VS in C2/m
functional: r2SCAN+rVV10
volume: 15.9 Å³/atom
observed: VS (P63/mmc): volume 14.21 Å³/atom (diffraction)

cobalt copper beryllium silicide (CoCuBeSi) in F$\bar{4}$3m
functional: r²SCAN
magnetization M: 0.00 μB per atom

nickel scandium titanium oxide (NiSc$_2$TiO$_6$) in R3
functional: r2SCAN+U
remark: the magnetic order is undecided
magnetization M: 0.20 μB per atom

dysprosium osmium oxide (Dy$_5$Os$_2$O$_{12}$) in C2/m
functional: r²SCAN
heat of formation: -3.01 eV/atom

Hf$_{12}$Pb$_5$B$_6$Bi$_4$ in P$\bar{6}$2m
functional: PBEsol
ρ$_{calc}$: 12.06 g/cc
decomposition energy (negative if stable): 56 meV atom⁻¹
N(E$_F$): 0.39 per eV per atom

Tl2MoO4 in C2
functional: r²SCAN
heat of formation: -1.68 eV/atom

Zr2VMnGe2 in P-4m2, (001) surface
functional: r²SCAN
WF: 3.19 eV

scandium carbide (Sc$_2$C) in R$\bar{3}$m
functional: r²SCAN
K$_0$: 85 GPa

La$_2$YTaO$_5$Se$_2$ in Cmcm, Ca$_\text{La}$ defect
functional: the study of a defect (r2SCAN, against HSE06's band edges, with one trapped carrier's self-interaction removed)
E$_f$(defect) at E$_F$ = (E$_V$ + E$_C$)/2 for the most favorable chemical potentials: 0.49 eV

Ba$_2$P$_2$S$_6$ in P$\bar{3}$m1
functional: r2SCAN+rVV10
volume: 24.1 Å³/atom
observed: Ba2P2S6 (P21/c): volume 25.44 Å³/atom (diffraction)

Zr4CN in I41md
functional: r²SCAN
volume: 16.7 Å³/atom

La12OCl34 in Pm
functional: HSE06
calculated band gap: 5.59 eV

scandium gallium oxide (ScGaO$_3$) in P6$_3$cm, (21$\bar{3}$0) facet
functional: r²SCAN
E$_{surf}$: 1.29 J/m2

hafnium phosphide (HfP$_2$) in Pnma
functional: r²SCAN
volume: 16.4 Å³/atom

cobalt niobium telluride (Co$_5$NbTe$_4$) in Cm
functional: r²SCAN
magnetization M: 0.20 μB per atom

Ni$_4$GeB in Pnma, (100) facet, spin polarization neglected
functional: r²SCAN
WF: 4.60 eV

rubidium potassium niobium telluride (RbKNb$_2$Te$_4$) in P$\bar{3}$m1
functional: r2SCAN+rVV10
rigidity modulus: 31 GPa
Young's modulus E: 78 GPa

raspite (PbWO4) in P21/c, (100) surface
functional: r²SCAN
E$_{ads}$(H$_2$O): -0.66 eV

intermetallic LaTa$_2$Ru$_3$ in P4/mmm
functional: PBEsol
magnetization M: 0.00 μB per atom

ErPt in Cmcm
functional: r²SCAN
remark: 4f moments left out
magnetization M: 0.00 μB per atom

hafnium nitride (Hf$_8$N) in Pnnm, (101) facet
functional: r²SCAN
E$_{surf}$: 2.31 J/m2

ScVRu2 in P4/mmm, (110) surface
functional: r²SCAN
WF: 4.17 eV

silver magnesium tin chloride (Ag$_2$MgSn$_2$Cl$_8$) in Pnn2
functional: derived from a search for surface states (r2SCAN+rVV10)
semi-local surface gap normalised to the bulk value, E$_g$,surf/E$_g$,bulk: 100 %

Mg$_8$PtCd$_7$Sn$_{16}$P$_{32}$ in P$\bar{4}$, (001) facet
functional: r²SCAN
E$_{surf}$: 0.80 J/m2

Cu$_2$ZnAl$_3$PS$_5$ in P$\bar{4}$
functional: HSE06
calculated band gap: 2.74 eV

Ni2Sn in P63/mmc, (10-12) surface, no spin
functional: r²SCAN
WF: 4.42 eV

Fe$_2$VO$_4$(AsO$_4$) in Amm2
functional: r2SCAN+U
ρ$_{calc}$: 4.28 g/cc
decomposition energy (negative if stable): 6 meV atom⁻¹

AgBiF4 in I41/amd, (112) surface, slab: large
functional: the study of adsorption in HSE06+D4 (starting from r2SCAN's structures)
CO adsorption energy (HSE06+D4): -0.52 eV

yttrium zirconium nitride (Y$_2$Zr$_6$N$_9$) in P$\bar{3}$1m, He$_\text{i}$ defect
functional: r²SCAN
He binding energy (one added atom): -0.49 eV
change in cell volume induced by one extra helium atom: 1.4 Å3
total magnetic moment of the cell with one extra He atom relative to the pristine cell: 0.00 Bohr magnetons

orthorhombic Sc$_2$Mo$_3$O$_{12}$
functional: r²SCAN
ρ$_{calc}$: 3.07 g/cc
decomposition energy (negative if stable): -66 meV atom⁻¹
E$_{coh}$: 6.12 eV/atom

Mg2GeO4 in Imma
functional: HSE06
magnetization M: 0.00 μB per atom

lithium magnesium gallium telluride (LiMg$_6$GaTe$_8$) in F$\bar{4}$3m
functional: HSE06
calculated band gap: 1.39 eV